Computed values

ordered Mg2Sn0.75Si0.25 (space group Pm-3m)
functional: DFT (PBEsol)
shear modulus (Hill average): 29.24 GPa
Young's modulus (Hill average): 72.48 GPa
highest zone-centre vibration of the computed cell: 294.5 cm⁻¹
energy of mixing from Mg2Si and Mg2Sn in the Fm-3m structure: 12.89 meV/atom
Poisson's ratio (Hill average): 0.239
longitudinal speed of sound in a polycrystal: 5.095 km/s

Lu2ZrB6 (space group R-3m)
functional: PET-OMAD-S (machine-learned potential)
shear modulus (Hill average): 164.7 GPa
Young's modulus (Hill average): 375.8 GPa
highest zone-centre vibration of the computed cell: 736.3 cm⁻¹
energy of mixing from LuB2 and ZrB2 in the P6/mmm structure: 4.535 meV/atom
Poisson's ratio (Hill average): 0.141
longitudinal speed of sound in a polycrystal: 6.637 km/s

ordered HgSe0.75S0.25 (space group P-43m)
functional: DFT (PBEsol)
shear modulus (Hill average): 14.27 GPa
Young's modulus (Hill average): 39.32 GPa
highest zone-centre vibration of the computed cell: 235.8 cm⁻¹
energy of mixing from HgS and HgSe in the F-43m structure: 3.558 meV/atom
Poisson's ratio (Hill average): 0.378
longitudinal speed of sound in a polycrystal: 3.028 km/s

zinc-blende beryllium telluride
functional: PET-OMAD-S (machine-learned potential)
shear modulus (Hill average): 38.52 GPa
Young's modulus (Hill average): 94.69 GPa
elastic constant C11: 94.39 GPa
elastic constant C12: 40.23 GPa
elastic constant C44: 48.78 GPa
highest zone-centre vibration of the computed cell: 542.9 cm⁻¹
observed: BeTe (F-43m): C11 = 89 GPa (film, Raman frequencies of folded acoustic phonons)

ordered Sc0.5Ga0.25Al0.25N (space group R3m)
functional: PET-MAD-S 1.6 (machine-learned potential)
shear modulus (Hill average): 145.7 GPa
Young's modulus (Hill average): 360.6 GPa
elastic constant C11: 458.0 GPa
elastic constant C12: 135.7 GPa
elastic constant C13: 91.38 GPa
elastic constant C33: 506.2 GPa

ordered Na0.25Li1.75Se (space group P-43m)
functional: PET-OMat-S (machine-learned potential)
shear modulus (Hill average): 21.48 GPa
Young's modulus (Hill average): 52.56 GPa
highest zone-centre vibration of the computed cell: 416.3 cm⁻¹
energy of mixing from Li2Se and Na2Se in the Fm-3m structure: 25.52 meV/atom
Poisson's ratio (Hill average): 0.223
longitudinal speed of sound in a polycrystal: 4.650 km/s

zirconium orthosilicate (space group I41/amd), at 20 GPa
functional: DFT (PBEsol)
shear modulus (Hill average): 111.3 GPa
Young's modulus (Hill average): 298.1 GPa
elastic constant C11: 562.7 GPa
elastic constant C12: 132.2 GPa
elastic constant C13: 210.1 GPa
observed: ZrSiO4 (zircon, I41/amd) at ambient pressure: shear modulus = 98.5 GPa (293 K, resonant ultrasound spectroscopy), Young's modulus = 210 GPa (ceramic, sintered, 5-15% porosity), C11 = 423.7 GPa (single crystal, nonmetamict), C12 = 70.3 GPa (single crystal, nonmetamict), C13 = 149 GPa

ordered ZnS0.5Se0.5 (space group P-4m2)
functional: DFT (PBEsol)
shear modulus (Hill average): 31.34 GPa
Young's modulus (Hill average): 82.17 GPa
elastic constant C11: 123.0 GPa
elastic constant C12: 34.99 GPa
elastic constant C13: 59.53 GPa

tetragonal germanium oxide, +3% biaxial strain in the (001) plane
functional: DFT (PBEsol)
shear modulus (Hill average): 118.2 GPa
Young's modulus (Hill average): 287.4 GPa
elastic constant C11: 209.9 GPa
elastic constant C12: 91.90 GPa
elastic constant C13: 133.2 GPa
observed: unstrained GeO2 (P42/mnm): C11 = 337.2 GPa (single crystal, ultrasonics); unstrained GeO2 (rutile structure, P42/mnm): C12 = 188.2 GPa (298 K), C13 = 187.4 GPa (298 K); unstrained GeO2 (tetragonal, P42/mnm): shear modulus = 150 GPa (isotropic average), Young's modulus = 378 GPa

ordered Sn0.75Si0.25O2 (space group Immm)
functional: rigid-ion Morse (force field)
shear modulus (Hill average): 114.5 GPa
Young's modulus (Hill average): 294.0 GPa
highest zone-centre vibration of the computed cell: 931.8 cm⁻¹
energy of mixing from SnO2 and SiO2 in the P42/mnm structure: 75.82 meV/atom
Poisson's ratio (Hill average): 0.283
longitudinal speed of sound in a polycrystal: 7.688 km/s

SrMg2Sb2 (space group P-3m1)
functional: DFT (PBEsol)
shear modulus (Hill average): 26.99 GPa
Young's modulus (Hill average): 66.36 GPa
elastic constant C11: 79.57 GPa
elastic constant C12: 26.08 GPa
elastic constant C13: 22.57 GPa

C49-titanium disilicide
functional: PET-OMAD-S (machine-learned potential)
shear modulus (Hill average): 99.31 GPa
Young's modulus (Hill average): 238.4 GPa
energy relative to the Fddd structure: 1.41 meV/atom
Poisson's ratio (Hill average): 0.200
longitudinal speed of sound in a polycrystal: 8.002 km/s
transverse speed of sound in a polycrystal: 4.899 km/s
observed: TiSi2 (C49, Cmcm): Young's modulus = 142 GPa (film, wafer curvature); TiSi2 (Cmcm): Poisson's ratio = 0.27 (film, substrate curvature and X-ray diffraction); TiSi2 (Fddd): shear modulus = 115 GPa, longitudinal speed of sound = 8.63 km/s (at room temperature, from the elastic constants, on a single crystal), transverse speed of sound = 5.345 km/s (single crystal, Hill average of Nakamura's measured single-crystal elastic constants)

Li2O (space group Fm-3m), at 10 GPa
functional: DFT (PBEsol)
shear modulus (Hill average): 87.86 GPa
Young's modulus (Hill average): 212.5 GPa
elastic constant C11: 257.8 GPa
elastic constant C12: 53.90 GPa
elastic constant C44: 79.56 GPa
observed: Li2O (Fm-3m) at ambient pressure: Young's modulus = 140 GPa (ceramic), C11 = 202 GPa (300 K, inelastic neutron scattering), C12 = 21.5 GPa (300 K, inelastic neutron scattering), C44 = 59 GPa (300 K, inelastic neutron scattering)

Zr2NbCN2 (space group P-3m1)
functional: SevenNet-0 (machine-learned potential)
shear modulus (Hill average): 100.8 GPa
Young's modulus (Hill average): 269.9 GPa
elastic constant C11: 404.7 GPa
elastic constant C12: 204.7 GPa
elastic constant C13: 225.3 GPa
elastic constant C33: 384.2 GPa

zinc germanium nitride (space group R-3m)
functional: DFT (PBE)
shear modulus (Hill average): 75.54 GPa
Young's modulus (Hill average): 199.2 GPa
elastic constant C11: 390.0 GPa
elastic constant C12: 105.4 GPa
elastic constant C13: 70.61 GPa

zinc-blende ZnSe, -2% biaxial strain in the (001) plane
functional: DFT (PBEsol)
shear modulus (Hill average): 28.43 GPa
Young's modulus (Hill average): 75.22 GPa
energy relative to the unstrained cell: 5.157 meV/atom
mean in-plane stress, positive in tension: -1.732 GPa
Poisson's ratio (Hill average): 0.323
observed: unstrained ZnSe (F-43m): shear modulus = 29.1 GPa, Young's modulus = 70 GPa (polycrystal, CVD), Poisson's ratio = 0.28 (polycrystal, CVD)

NbFeSb (space group F-43m)
functional: PET-OMAD-S (machine-learned potential)
shear modulus (Hill average): 71.32 GPa
Young's modulus (Hill average): 185.2 GPa
elastic constant C11: 289.6 GPa
elastic constant C12: 84.95 GPa
elastic constant C44: 55.81 GPa
Poisson's ratio (Hill average): 0.298

lithium iodide (space group Fm-3m)
functional: DFT (PBE)
shear modulus (Hill average): 12.46 GPa
Young's modulus (Hill average): 30.92 GPa
elastic constant C11: 33.33 GPa
elastic constant C12: 13.13 GPa
elastic constant C44: 14.34 GPa
highest zone-centre vibration of the computed cell: 133.4 cm⁻¹
observed: shear modulus = 10.89 GPa (rock salt, single crystal, 295 K, Hill average of single-crystal constants, ultrasonic pulse), Young's modulus = 27.45 GPa (NaCl structure, polycrystal, 298 K, Voigt-Reuss-Hill average of single-crystal constants, from single-crystal elastic constants), C11 = 29.07 GPa (NaCl type, single crystal, 295 K), C12 = 14 GPa (single crystal, 298 K), C44 = 14.15 GPa (295 K, adiabatic constant)

Cs3KBr4 (space group Pm-3m)
functional: DFT (PBEsol)
shear modulus (Hill average): 5.99 GPa
Young's modulus (Hill average): 15.56 GPa
highest zone-centre vibration of the computed cell: 87.37 cm⁻¹
energy of mixing from KBr and CsBr in the Fm-3m structure: 21.03 meV/atom
Poisson's ratio (Hill average): 0.299
longitudinal speed of sound in a polycrystal: 2.432 km/s

CdZn3Se4 (space group Cm)
functional: DFT (PBEsol)
shear modulus (Hill average): 23.29 GPa
Young's modulus (Hill average): 61.91 GPa
Poisson's ratio (Hill average): 0.329
longitudinal speed of sound in a polycrystal: 4.099 km/s
transverse speed of sound in a polycrystal: 2.070 km/s

Ga4SbN3 (space group P-43m)
functional: DFT (PBEsol)
shear modulus (Hill average): 40.60 GPa
Young's modulus (Hill average): 109.3 GPa
highest zone-centre vibration of the computed cell: 456.6 cm⁻¹
energy of mixing from GaSb and GaN in the F-43m structure: 512.6 meV/atom
Poisson's ratio (Hill average): 0.346
Vickers hardness (empirical estimate): 6.130 GPa

niobium arsenide (space group I41md), at 5 GPa
functional: PET-OMAD-S (machine-learned potential)
shear modulus (Hill average): 80.87 GPa
Young's modulus (Hill average): 210.7 GPa
elastic constant C11: 271.0 GPa
elastic constant C12: 170.8 GPa
elastic constant C13: 130.1 GPa
elastic constant C33: 219.9 GPa

alpha-tin, at 2 GPa
functional: PET-OMAD-S (machine-learned potential)
shear modulus (Hill average): 17.86 GPa
Young's modulus (Hill average): 47.53 GPa
elastic constant C11: 62.91 GPa
elastic constant C12: 38.72 GPa
elastic constant C44: 23.19 GPa
Poisson's ratio (Hill average): 0.331
observed: Sn (Fd-3m) at ambient pressure: C11 = 69 GPa (inelastic neutron scattering), C44 = 32 GPa (inelastic neutron scattering data); Sn (I41/amd) at ambient pressure: shear modulus = 18.4 GPa (cast); Sn (beta (white tin), I41/amd) at ambient pressure: Poisson's ratio = 0.33; Sn (body-centred tetragonal, I41/amd) at ambient pressure: Young's modulus = 55 GPa; Sn (gray tin, Fd-3m) at ambient pressure: C12 = 29.3 GPa

α-molybdenum diboride (space group P6/mmm), at 15 GPa
functional: PET-OMAD-S (machine-learned potential)
shear modulus (Hill average): 208.9 GPa
Young's modulus (Hill average): 519.1 GPa
elastic constant C11: 651.5 GPa
elastic constant C12: 137.6 GPa
elastic constant C13: 232.5 GPa
elastic constant C33: 518.9 GPa
observed: MoB2 (phase not stated) at ambient pressure: Young's modulus = 569 GPa

Cu3Au-type Pd3Sn
functional: rev-vdW-DF2
shear modulus (Hill average): 55.70 GPa
Young's modulus (Hill average): 148.6 GPa
elastic constant C11: 204.7 GPa
elastic constant C12: 120.9 GPa
elastic constant C44: 67.35 GPa
Poisson's ratio (Hill average): 0.334

antifluorite disodium sulfide (space group Fm-3m), +2% biaxial strain in the (001) plane
functional: DFT (PBEsol)
shear modulus (Hill average): 17.64 GPa
Young's modulus (Hill average): 43.24 GPa
energy relative to the unstrained cell: 3.090 meV/atom
mean in-plane stress, positive in tension: 1.191 GPa
Poisson's ratio (Hill average): 0.226

TiSiC2 (space group P-4m2), -2.4% biaxial strain in the (110) plane
functional: DFT (PBEsol)
shear modulus (Hill average): 56.51 GPa
Young's modulus (Hill average): 155.0 GPa
energy relative to the unstrained cell: 8.182 meV/atom
mean in-plane stress, positive in tension: -4.797 GPa
Poisson's ratio (Hill average): 0.372

LuBi2O4I (space group P4/mmm)
functional: DFT (PBEsol)
shear modulus (Hill average): 43.52 GPa
Young's modulus (Hill average): 109.7 GPa
elastic constant C11: 168.7 GPa
elastic constant C12: 87.73 GPa
elastic constant C13: 36.66 GPa

ordered ZnS0.5Te0.5 (space group P-4m2)
functional: DFT (PBEsol)
shear modulus (Hill average): 27.74 GPa
Young's modulus (Hill average): 72.50 GPa
elastic constant C11: 109.1 GPa
elastic constant C12: 29.53 GPa
elastic constant C13: 50.20 GPa

ordered KLiTe0.75S0.25 (space group I4mm)
functional: PET-OMAD-S (machine-learned potential)
shear modulus (Hill average): 13.16 GPa
Young's modulus (Hill average): 32.17 GPa
highest zone-centre vibration of the computed cell: 356.1 cm⁻¹
energy of mixing from KLiTe and KLiS in the P4/nmm structure: 18.95 meV/atom
Poisson's ratio (Hill average): 0.222
longitudinal speed of sound in a polycrystal: 3.479 km/s

KYS2 (space group R-3m)
functional: DFT (PBEsol)
shear modulus (Hill average): 30.04 GPa
Young's modulus (Hill average): 74.23 GPa
elastic constant C11: 96.60 GPa
elastic constant C12: 25.85 GPa
elastic constant C13: 25.50 GPa

α-cesium chloride (space group Pm-3m), at 6 GPa
functional: DFT (PBEsol)
shear modulus (Hill average): 23.17 GPa
Young's modulus (Hill average): 59.71 GPa
elastic constant C11: 69.41 GPa
elastic constant C12: 35.80 GPa
elastic constant C44: 28.74 GPa
observed: CsCl (CsCl type, Pm-3m) at ambient pressure: shear modulus = 9.91 GPa (293 K, Hill average from single-crystal constants, ultrasonic pulse), C44 = 8.04 GPa (single crystal, 298 K, adiabatic); CsCl (Pm-3m) at ambient pressure: Young's modulus = 25 GPa; CsCl (cesium chloride, Pm-3m) at ambient pressure: C11 = 36.4 GPa, C12 = 9.2 GPa